At the r2SCAN-L level, GaCdRbBr₆ (space group P312, no. 149) shows a CBM effective mass of 0.70 m0.

At the PET-OMat-S (machine-learned potential) level, CaNb2Pt2 (space group I4/mmm) shows an elastic stiffness coefficient c44 of 24.05 GPa, a Poisson's ratio (Hill) of 0.456, a polycrystalline longitudinal elastic wave velocity vl of 3.378 km/s, an aggregate shear-wave velocity VS of 0.958 km/s and a Debye temperature from elastic constants of 118.3 K.

As measured, unstrained HfN (Fm-3m) has a volume of 11.53 Å³/atom (diffraction). At the HISS+SOC level, rocksalt HfN (-1.2% uniaxial strain along [111]) shows a mean atomic volume of 11.4 Å3/atom.

At the HSE06 level, In₂GeI₄ (space group C2/m, no. 12) (on the lattice of In2SnI4) shows a calculated lowest direct bandgap of 2.236 eV.

According to HSE06, Hg₆S₂Te₃Se (space group Cm, no. 8) has a formation energy from the elements of -0.24 eV atom⁻¹.

According to r2SCAN, Ga₄AuAg (space group P4/mmm, no. 123) has an electronic DOS in a window of about ±0.4 eV centered on the Fermi energy of 0.287 states/eV per atom.

According to PET-OMAD-S (machine-learned potential), rocksalt MgSe (-2% biaxial strain in the (001) plane) has a mean atomic volume of 19.6 Å3/atom.

According to vdW-DF-cx, D03 Mn₃Si (-3.6% uniaxial strain along [001]) has a magnetic moment of 0.33 μB per atom.